{"compound": "CaC2 (calcium dicarbide)", "space_group": "Cmcm, No. 63", "system": "(0 0 1) surface plane, film thickness 7.1 Å", "method": "DFT (LDA)", "work function [eV]": 2.51}
{"compound": "MoRu(11-20) surface", "space_group": "P-6m2, No. 187", "system": "film thickness 9.6 Å", "method": "DFT-PBE", "work function [eV]": 4.33}
{"compound": "HfTa2Mo2C5(1 1 0) surface", "space_group": "C2/m, No. 12", "system": "film thickness 8.9 Å", "method": "DFT-PBE", "work function [eV]": 3.96}
{"compound": "MoC (molybdenum monocarbide)", "space_group": "F-43m, No. 216", "system": "(1 1 0) surface plane, film thickness 11.5 Å", "method": "DFT-PBEsol", "work function [eV]": 4.92, "lab value": "MoC (phase not stated): work function = 3.8 eV"}
{"compound": "Mo (molybdenum)", "space_group": "Im-3m, No. 229", "system": "(1 1 1) surface plane, film thickness 4.5 Å", "method": "DFT-PBE", "remark": "doubtful", "work function [eV]": 3.90, "lab value": "work function = 4.15 eV (single crystal, (111) face, field emission Fowler-Nordheim slope)"}
{"compound": "Fe2SSe", "space_group": "P21/m", "system": "sheet, 3 layers", "method": "rVV10", "remark": "doubtful", "work function [eV]": 4.69}
{"compound": "TiMoFe2(1 1 0) surface", "space_group": "P4/mmm, No. 123", "system": "film thickness 6.3 Å", "method": "DFT (LDA)", "work function [eV]": 4.37}
{"compound": "B20 iron monosilicide(0 0 1) surface", "system": "film thickness 4.4 Å", "method": "DFT (r2SCAN)", "remark": "doubtful", "work function [eV]": 4.70}
{"compound": "PtNiSi", "space_group": "F-43m", "system": "(110) surface, 3.9 Å film", "method": "DFT-PBEsol", "work function [eV]": 5.23}
{"compound": "ordered W0.5Mo0.5(0 0 1) surface", "space_group": "Pmmm, No. 47", "system": "film thickness 15.6 Å", "method": "DFT-PBE", "work function [eV]": 4.63}
{"compound": "CrPt3Se8", "system": "atomically thin sheet", "method": "DFT (r2SCAN)", "remark": "not the ground state", "work function [eV]": 5.96}
{"compound": "BiPd(11-20) surface", "space_group": "P63/mmc, No. 194", "system": "film thickness 8.6 Å", "method": "WC", "work function [eV]": 4.25}
{"compound": "HfCoNiSi2", "space_group": "C2/m", "system": "(010) surface, 7.4 Å film", "method": "DFT (r2SCAN)", "work function [eV]": 4.69}
{"compound": "PtTe2 (platinum ditelluride)", "space_group": "P-3m1, No. 164", "system": "(10-10) surface plane, film thickness 14.0 Å", "method": "r2SCAN+SOC", "work function [eV]": 4.92, "lab value": "PtTe2 (1T, P-3m1): work function = 4.65 eV (single crystal, (001) face, ultraviolet photoelectron spectroscopy)"}
{"compound": "PdNiGeSi(0 1 0) surface", "space_group": "P21/m, No. 11", "system": "film thickness 5.2 Å", "method": "DFT-PBEsol", "work function [eV]": 4.55}
{"compound": "monoclinic copper germanium sulphide(0 1 0) surface", "system": "film thickness 5.6 Å", "method": "DFT (r2SCAN)", "remark": "doubtful", "work function [eV]": 5.31}
{"compound": "YPd2Sb2(1 0 0) surface", "space_group": "P4/nmm, No. 129", "system": "film thickness 4.5 Å", "method": "DFT-PBEsol", "work function [eV]": 4.03}
{"compound": "PdTeSe(11-20) surface", "space_group": "P3m1, No. 156", "system": "film thickness 9.8 Å", "method": "DFT-PBE", "work function [eV]": 4.59}
{"compound": "K (elemental potassium)", "space_group": "Im-3m, No. 229", "system": "(0 0 1) surface plane, film thickness 7.8 Å", "method": "WC", "work function [eV]": 2.13, "lab value": "K (Im-3m): work function = 2.3 eV"}
{"compound": "FeCoNi2(1 1 0) surface", "space_group": "P4mm, No. 99", "system": "film thickness 5.2 Å", "method": "DFT-PBEsol", "work function [eV]": 4.87}
{"compound": "AuCuSn2(10-10) surface", "space_group": "P-3m1, No. 164", "system": "film thickness 14.7 Å", "method": "DFT-PBEsol", "work function [eV]": 4.33}
{"compound": "Cr (elemental chromium)", "space_group": "Im-3m, No. 229", "system": "(0 0 1) surface plane, film thickness 12.7 Å", "method": "DFT (r2SCAN)", "remark": "doubtful", "work function [eV]": 3.70, "lab value": "Cr (Im-3m): work function = 4.37 eV (clean surface)"}
{"compound": "ordered W0.75Mo0.25(0 1 0) surface", "space_group": "Cmmm, No. 65", "system": "film thickness 8.9 Å", "method": "DFT (r2SCAN)", "work function [eV]": 4.80}
{"compound": "full-Heusler VCo2Sn(1 1 0) surface", "system": "film thickness 4.3 Å", "method": "DFT-PBE", "remark": "doubtful", "work function [eV]": 4.51}
{"compound": "HfTaN2(11-20) surface", "space_group": "P-6m2, No. 187", "system": "film thickness 4.5 Å", "method": "DFT (r2SCAN)", "work function [eV]": 4.11}
{"compound": "Bi2Te3-type indium sesquitelluride", "system": "atomically thin sheet, 1 monolayer", "method": "PBE+D3(BJ)", "work function [eV]": 5.33}
{"compound": "Li4RhH4(0 0 1) surface", "space_group": "I4/m, No. 87", "system": "film thickness 8.1 Å", "method": "DFT-PBEsol", "work function [eV]": 3.11}
{"compound": "YTaC2(10-10) surface", "space_group": "R-3m, No. 166", "system": "film thickness 5.6 Å", "method": "DFT (LDA)", "work function [eV]": 4.08}
{"compound": "W (wolfram)", "system": "(001)-oriented film, thickness ≈ 8 Å, Mo substituted for the outermost W", "method": "RPBE", "work function [eV]": 4.08}
{"compound": "ordered Zr0.25Ti0.75N(1 1 0) surface", "space_group": "P4/mmm, No. 123", "system": "film thickness 8.6 Å", "method": "DFT-PBEsol", "work function [eV]": 2.60}
{"compound": "Rh", "space_group": "Fm-3m", "system": "(111) surface, 4.4 Å film", "method": "DFT-PBE", "work function [eV]": 5.18, "lab value": "work function = 5.4 eV (fcc, (111) face)"}
{"compound": "WSn2(0001) surface", "space_group": "P6222, No. 180", "system": "film thickness 7.5 Å", "method": "HSEsol", "remark": "doubtful: the k-mesh, or the interpolation on it, may be too coarse", "work function [eV]": 4.29}